Computed values

## Ca2MgTe2S (Immm)
DFT-PBEsol results
hole mass (harmonic mean over directions): 0.627 m_e
shear modulus (Hill average): 29.17 GPa
Young's modulus (Hill average): 72.56 GPa
Poisson's ratio (Hill average): 0.244
longitudinal speed of sound in a polycrystal: 4.609 km/s

## Ba6Se3TeS2 (C2/m)
MACE-MPA-0 (machine-learned potential) results
bulk modulus: 39 GPa

## BaLi<sub>2</sub>Se<sub>2</sub> (P-3m1)
r2SCAN+D3(BJ) results
mean electron mass: 0.61 m_e

## bismuth sulfobromide (P2<sub>1</sub>/m), +1.6% biaxial strain in the (100) plane
DD-r2SCANH results
calculated smallest direct gap: 2.936 eV
experiment: BiSBr (Pnma): smallest direct gap 2.03 eV (film, photothermal deflection spectroscopy)

## AlTa<sub>3</sub>Zr<sub>2</sub> (Cmmm)
AM05 results
remark: doubtful: it includes the strain energy of another functional's geometry
energy of formation: 0.02 eV/atom

## Pd<sub>2</sub>NbTa (P4/mmm)
SevenNet-0 (machine-learned potential) results
highest zone-centre vibration of the computed cell: 180.3 cm⁻¹
energy of mixing from NbPd and TaPd in the P4/mmm structure: -7.417 meV/atom

## zircon-type yttrium orthovanadate
vdW-DF-cx results
remark: without LO-TO splitting
top optical phonon: 898 cm-1
experiment: highest zone-centre phonon 892 cm⁻¹ (Raman scattering)

## ZnNi<sub>2</sub>Mo (P4/mmm)
rMS-RPBEl results
volume: 12.3 Å³/atom

## Sn2Cd2Se3Te (Pm)
DFT-PBEsol results
mean distance from the Sn site to its 4 nearest neighbours: 2.828 Å

## SnPd<sub>5</sub> (C2/m), +3% biaxial strain in the (010) plane, other dimensions held
DFT-PBEsol results
remark: without LO-TO splitting
top optical phonon: 183 cm-1

## InRbSbH (P3m1), on the lattice of RbGaSbH
DFT-PBEsol results
remark: without LO-TO splitting
top optical phonon: 1469 cm-1

## Cu<sub>2</sub>PtNiSr<sub>4</sub>P<sub>4</sub> (Imm2), +1% biaxial strain in the (001) plane
DFT (r2SCAN) results
longest distance from P to its first shell of neighbours: 2.433 Å
strain normal to the (001) plane: -0.553 %

## Mg<sub>2</sub>Ag<sub>2</sub>Sr<sub>3</sub>P<sub>4</sub> (P-3m1), -2% biaxial strain in the (10-10) plane
PET-OMAD-S (machine-learned potential) results
volume: 22.0 Å³/atom

## MgZn3O4 (P-43m)
DFT (LDA) results
volume: 11.3 Å³/atom

## Al<sub>3</sub>Ga<sub>5</sub>TeSe<sub>7</sub> (P3m1), -2.25% biaxial strain in the (0001) plane, other dimensions held
HSE06+D3(BJ) results
lowest optical phonon at the zone centre (negative if imaginary): 16.33 cm⁻¹

## Zn<sub>3</sub>TeS<sub>2</sub> (I2<sub>1</sub>2<sub>1</sub>2<sub>1</sub>), +3% biaxial strain in the (001) plane, other dimensions held
DFT (r2SCAN) results
calculated band gap: 1.24 eV

## AlGaNP (R3m)
MACE-MPA-0 (machine-learned potential) results
bulk modulus: 88 GPa

## Al<sub>2</sub>SrC<sub>2</sub> (P-3m1), +2.4% biaxial strain in the (0001) plane, other dimensions held
rSCAN results
calculated band gap: 0.73 eV

## NbTaTi<sub>2</sub>C<sub>4</sub> (P2/m)
DFT (r2SCAN) results
volume: 10.7 Å³/atom

## 2H-tungsten diselenide (P6<sub>3</sub>/mmc), +0.75% biaxial strain in the (0001) plane
r2SCAN+D3(BJ) results
calculated smallest direct gap: 1.514 eV
experiment: WSe2 (P63/mmc): smallest direct gap 1.69 eV (as the energy of the A exciton, extrapolated to 0 K, by reflectance contrast spectroscopy, on a flake 20 nm thick)

## LiNi2P2 (Fmmm)
SOGGA11 results
density of states within about 0.4 eV of the Fermi level: 0.559 states/eV per atom

## TaHfGe (Ima2)
WC results
density of states within about 0.2 eV of the Fermi level: 0.518 states/eV per atom

## MnCa<sub>2</sub>O<sub>3</sub> (Immm)
BEEF-vdW results
energy of formation: -2.52 eV/atom

## cesium nitrate (R32)
DFT-PBEsol results
mean electron mass: 1.67 m_e